DFT results

compound	space group	case	method	heat of formation [eV per atom]	experiment
hexagonal Rh6Ge4Bi	P-6m2, #187	-	PBE	-0.44	-
hexagonal Rh3HfB4	P63/m, #176	-	r²SCAN	-0.59	-
NbO2I	Pnma	-	r2SCAN+rVV10	-2.23	-
monoclinic ThLi2Te3	C2/m, #12	-	r2SCAN+rVV10	-1.29	-
rhombohedral Nb2CS2	R-3m, #166	-	r2SCAN+rVV10	-1.05	-
trigonal PbI2 (lead iodide)	P-3m1, #164	-	HSE06+D3	-0.67	formation enthalpy -175 kJ/mol (298 K)
orthorhombic IrCr	Pmma, #51	spin-unpolarized	r²SCAN	-0.10	-
rhombohedral Co3La	R-3m, #166	-	r²SCAN	0.24	-
tetragonal InNi6Sb	P4/mmm, #123	-	r²SCAN	-0.08	-
α′-gallium(III) sulfide	Cc, #9	-	r2SCAN+rVV10	-0.82	formation enthalpy -1.07 eV/atom (298 K)
orthorhombic ThPbSe3	Pnma, #62	-	r2SCAN+rVV10	-1.44	-
CsNa2YCl6	P21	-	r2SCAN+rVV10	-2.42	-
CaLa2TiO6	P21/c	-	r²SCAN	-3.58	-
orthorhombic Al2TeSe2	Imm2, #44	-	HSE06+D3	-0.77	-
orthorhombic ThTeF2	Pmma, #51	-	r2SCAN+D4	-3.25	-
Eu2TeF2	I4/mmm	-	r²SCAN	-3.24	-
wurtzite zinc telluride	P63mc, #186	-	r2SCAN+D4	-0.55	ZnTe (F-43m): formation enthalpy -28.5 kcal/mol (298 K)
LuBiO4	R-3m	no spin	r2SCAN+rVV10	-2.18	-
trigonal ordered BSe0.5S0.5	P3m1, #156	-	optB88-vdW	-0.29	-
hexagonal NbNaO2	P63/mmc, #194	-	r2SCAN+rVV10	-2.54	-
orthorhombic Be2ZnO3	Cmc21, #36	-	r²SCAN	-2.51	-
cubic Zn4B6O12Te	I-43m, #217	-	r²SCAN	-2.20	-
orthorhombic Ta2SiB2	Cmmm, #65	spin-unpolarized	r2SCAN+rVV10	-0.46	-
NaLaS2	Cm	-	r²SCAN	-2.12	-
rhombohedral PdGe2Te2Se2	R-3m, #166	-	r²SCAN	-0.23	-
orthorhombic Bi2WO6 (bismuth tungstate)	Aea2, #41	-	r²SCAN	-1.84	Bi2WO6 (Pca21): formation enthalpy -1.659 eV/atom (oxide-melt solution calorimetry)
NiAl12	I4/mmm	-	r²SCAN	-0.10	-
tetragonal CoThGe3	I4mm, #107	-	r²SCAN	-0.50	-
monoclinic CuBi2KS4	P21/m, #11	-	r²SCAN	-0.61	-
tetragonal VZrAs	I4/mmm, #139	-	r2SCAN+rVV10	-0.99	-
orthorhombic RuLiGe	Cmcm, #63	-	r²SCAN	-0.31	-
tetragonal Cd2Ni4Ca	P42/mnm, #136	-	r²SCAN	0.04	-